Compound, Symmetry, Case, Theory, Remark, Result, observed
Hg₃SeTe₂, "P3m1, trigonal", [0001] axis strained uniaxially by -3.6%, DFT (PBEsol), -, volume per atom 32.2 Å^3/atom, -
BaMg2P2, P-3m1, +2.25% biaxial strain in the (0001) plane, DFT (PBEsol), -, theoretical VBM–CBM gap 1.07 eV, -
tetragonal BaO2, I4/mmm, -, GLLB-SC, -, me* 0.56 m₀, -
TaNb3N4, C2/m, -, r2SCAN meta-GGA, -, volume per atom 10.8 Å^3/atom, -
ordered TiS₁.₅Se₀.₅, "P3m1, trigonal", -, r2SCAN meta-GGA, doubtful: it includes the strain energy of another functional's geometry, E_form -1.45 eV atom⁻¹, -
Ge₂SiC, "Pmm2, orthorhombic", -, DFT (PBE), -, density of electronic states g(E) within roughly 0.2 eV on either side of the Fermi level 0.150 states/eV per atom, -
Al₃PAsSb, "P3m1, trigonal", "(0001)-plane biaxial strain: -4.5%, cell clamped out of plane", r2SCAN meta-GGA, doubtful: the gap is so narrow that the bands may be crossed or inverted, theoretical VBM–CBM gap 0.09 eV, -
NaLaZr₂O₆, "I4̄2m, tetragonal", "(001)-plane biaxial strain: +2%, cell clamped out of plane", DFT (PBEsol), -, theoretical VBM–CBM gap 3.43 eV, -
Li₂AgF₄, "Cmmm, orthorhombic", -, DFT (PBE), -, E_form -2.11 eV atom⁻¹, -
L12 Ni₃Pt, -, -, DFT (PBE), -, magnetic moment 0.57 μ_B/atom, "saturation moment per atom 0.38 μB (Cu3Au type (L1_2), ordered, annealed, ordered; extrapolated to 0 K)"
MgGeCS, Pmm2, -, DFT (PBEsol), -, volume per atom 16.7 Å^3/atom, -
ordered In₀.₅Al₀.₅O, "R3̄m, rhombohedral", constrained to the HgAlO₂ lattice, DFT (PBE), -, density of electronic states g(E) within roughly 0.2 eV on either side of the Fermi level 0.119 states/eV per atom, -
Sr3SiS, P3m1, at 4 GPa, r2SCAN meta-GGA, -, volume per atom 29.4 Å^3/atom, -
ZrSn₄S₁₀, "P3̄m1, trigonal", "(0001)-plane biaxial strain: +1.6%, cell clamped out of plane", vdW-DF, -, elastic strain energy 5.053 meV atom⁻¹; ⟨σ∥⟩ (tension positive) 1.926 GPa, -
ordered Sn₀.₂₅Ge₀.₇₅Se, "Pm, monoclinic", under +3.38% shear between [010] and [001], DFT-LDA, -, reciprocal of the direction-averaged inverse hole effective mass 0.352 m₀; elastic strain energy 1.114 meV atom⁻¹; shear stress component 0.467 GPa, -
MnAu₂, "I4/mmm, tetragonal", -, DFT (PBE), -, softest optical mode frequency at q = 0 (negative if unstable) 101.9 1/cm, -
ordered Ga₀.₁₂₅Al₀.₈₇₅P, "Pm, monoclinic", [010] axis strained uniaxially by +1%, LAK, doubtful, me* 0.34 m₀, -
2H-WS₂, "P6₃/mmc, hexagonal", "(0001)-plane biaxial strain: +3%, cell clamped out of plane", GFN1-xTB (tight binding), -, me* 0.54 m₀, -
HfTe2, P-3m1, -4.5% uniaxial strain along [1-100], PBE+D3(BJ), -, a 3.763 angstrom; c lattice constant 6.615 angstrom; volumetric mass density 8.645 g/cc; nearest-neighbor distance averaged over all atoms 2.841 angstrom; distance from hafnium to the closest atom in its first coordination shell 2.841 angstrom; distance from hafnium to the furthest atom in its first coordination sphere 2.869 angstrom, "unstrained HfTe2 (hexagonal, P-3m1): a = 3.95, c = 6.66 Å"
ordered Zr₀.₇₅Ti₀.₂₅O₂, "I4̄2m, tetragonal", -, DFT (PBEsol), -, volume per atom 10.9 Å^3/atom, -
TaWCr₂P₄, "Amm2, orthorhombic", under 9 GPa, rev-vdW-DF2, -, volume per atom 13.2 Å^3/atom, -
TiO₂, "P3₁21, trigonal", -, DFT (PBE), without LO-TO splitting, highest phonon wavenumber at q = 0 (without LO–TO splitting) 953 1/cm, "TiO2 (rutile, P42/mnm): highest zone-centre phonon 826 cm⁻¹ (single crystal, B2g mode)"
Zr₂CN, "R3̄m, rhombohedral", -, DFT (PBEsol), -, density of electronic states g(E) within roughly 0.2 eV on either side of the Fermi level 0.260 states/eV per atom; mean Fermi velocity ⟨vF⟩ 8.008 10⁵ m/s, -
MgZn₃Se₂Te₂, "P3m1, trigonal", +2.4% (0001) biaxial strain, DFT (PBEsol), -, theoretical lowest direct band-gap energy E_dir 0.669 eV, -
Nb₇Pt₆, "R3̄m, rhombohedral", -, RPBE, -, E_form -0.48 eV atom⁻¹, -
Al₃SbAs₂, "P3m1, trigonal", -, GW (G₀W₀@PBE), -, theoretical lowest direct band-gap energy E_dir 1.141 eV, -
CaSrSn₂Se₆, "Fm3̄m, cubic", -, DFT (PBEsol), -, density of electronic states g(E) within roughly 0.2 eV on either side of the Fermi level 0.486 states/eV per atom; E − E(Imm2) 235.3 meV atom⁻¹, -
greenockite (CdS), -, -1.5% (0001) biaxial strain, DFT (PBE), -, elastic strain energy 3.347 meV atom⁻¹; ⟨σ∥⟩ (tension positive) -1.392 GPa, -
YN, "F4̄3m, cubic", -, PET-MAD-S 1.6 (machine-learned potential), -, volume per atom 18.2 Å^3/atom, YN (Fm-3m): volume 14.50 Å³/atom (diffraction)
InGa₃Al₂N₆, "Cm, monoclinic", -, HSE06@PBE, -, theoretical VBM–CBM gap 2.80 eV, -
BaSc₂SnO₆, "R32, rhombohedral", under 4 GPa, rigid-ion Morse (force field), -, volume per atom 12.9 Å^3/atom, -
WMoS₂Se₂, "P6̄m2, hexagonal", -, PET-OMAD-S+D3(BJ) (machine-learned potential), -, E_form -0.83 eV atom⁻¹, -